crystal & space group & case & theory & V/N [A^3/atom] & measured \\
\hline
ZrTaC2 & P4/mmm & +0.8% biaxial strain in the (001) plane & PBE & 12.2 & - \\
trigonal Ge$_7$Si$_5$ & No. 156 & - & PBEsol & 21.7 & - \\
tetragonal ordered Sc$_{0.25}$Ga$_{0.25}$Al$_{0.5}$N & No. 111 & at p = 10 GPa & PBEsol & 11.0 & - \\
monoclinic O$_6$PbSc$_2$Zr & No. 14 & - & MACE-MPA-0 (machine-learned potential) & 14.1 & - \\
trigonal F$_6$FeLiPt & No. 163 & - & PBE+U & 12.3 & - \\
Ta2Nb2CN3 & P4/mmm & at 6 GPa & PET-OMat-S (machine-learned potential) & 10.8 & - \\
Sc2CoZn4Pb4 & Pmm2 & - & SevenNet-l3i5 (machine-learned potential) & 21.1 & - \\
cubic Mg$_2$Ni & No. 225 & - & MACE-MPA-0 (machine-learned potential) & 19.6 & Mg2Ni (P6222): volume 17.25 Å³/atom (diffraction) \\